Crystal & Space group & Case & Functional & Remark & ω_max(Γ) [cm-1] & experiment \\
\hline
Sn & P63/mmc & - & GGA-PBEsol & without LO-TO splitting & 188 & Sn (beta-Sn, body-centred tetragonal, I41/amd): highest zone-centre phonon 125.1 cm⁻¹ (300 K, Raman scattering) \\
PdAs2 & Pa-3 & - & GGA-PBEsol & without LO-TO splitting & 260 & - \\
Al2NP & R-3m & - & GGA-PBE & without LO-TO splitting & 484 & - \\
hcp Hf & - & external pressure of 1.5 GPa & DFT-LDA & without LO-TO splitting & 116 & - \\
CdHgSe2 & P-4m2 & - & GGA-PBEsol & without LO-TO splitting & 181 & - \\
rock-salt CaSe & - & - & GGA-PBEsol & without LO-TO splitting & 182 & highest zone-centre phonon 168 cm⁻¹ (single crystal, infrared reflection) \\
InAl2SbAs2 & I-4m2 & - & PET-OMAD-S (machine-learned potential) & without LO-TO splitting & 344 & - \\
HfRuNiSi2 & I-4m2 & - & PET-OMat-S (machine-learned potential) & without LO-TO splitting & 515 & - \\
wurtzite BeTe & P63mc & - & GGA-PBEsol & without LO-TO splitting & 510 & BeTe (F-43m): highest zone-centre phonon 461 cm⁻¹ (film, Raman scattering) \\
delafossite AgInO2 & R-3m & - & GGA-PBEsol & without LO-TO splitting & 602 & highest zone-centre phonon 614 cm⁻¹ (3-layer polytype, powder, Raman) \\
RuSe2 & Pa-3 & - & GGA-PBEsol & without LO-TO splitting & 283 & - \\
Li2AuIn & F-43m & - & PET-OMAD-S (machine-learned potential) & without LO-TO splitting & 356 & - \\
diamond cubic Si & - & external pressure of 6 GPa & GGA-PBEsol & without LO-TO splitting & 539 & Si (Fd-3m) at ambient pressure: highest zone-centre phonon 520 cm⁻¹ (Raman scattering) \\
NaMgAs & P4/nmm & - & GGA-PBEsol & without LO-TO splitting & 309 & - \\
Hf2TiC2N & P-3m1 & - & GGA-PBEsol & without LO-TO splitting & 671 & - \\
Na2Te & Fm-3m & - & GGA-PBEsol & without LO-TO splitting & 160 & - \\